First-principles data

## Mo2O3 [R-3c], +0.5% uniaxial strain along [11-20]
HSE12s results
computed bandgap: 0.0 eV

## AgF6KZr [P312, No. 149], at 20 GPa
r²SCAN results
mean atomic volume: 13 Å3/atom

## HfK2Se2SnTe2 [P2/m, No. 10]
SevenNet-l3i5 (machine-learned potential) results
mean atomic volume: 32 Å3/atom

## Al6As5GaP2 [R3m, No. 160]
r²SCAN results
directionally averaged hole effective mass (harmonic mean): 0.281 m₀

## Al5Si3Sr2 [P-4m2, No. 115]
PBEsol results
mean atomic volume: 21 Å3/atom

## Pt3Rb2Te4 [Fmmm, No. 69], constrained to the Cs2Pt3Te4 lattice
HSE06 results
computed bandgap: 1.5 eV

## Na2MnSnS4 [I-4], +3% biaxial strain in the (001) plane, other dimensions held
PET-OMat-S (machine-learned potential) results
Γ-point frequency of the computational cell's topmost phonon branch: 335.4 1/cm
energy relative to the unstrained structure: 10.91 meV atom⁻¹
average in-plane stress (σxx + σyy)/2 (tensile > 0): 2.070 GPa

## lanthanum zinc titanate (La2ZnTiO6) [R-3, No. 148]
MS-B86bl results
mean atomic volume: 13 Å3/atom
experimental value: La2ZnTiO6 (P21/c): volume = 12.33 Å³/atom (diffraction)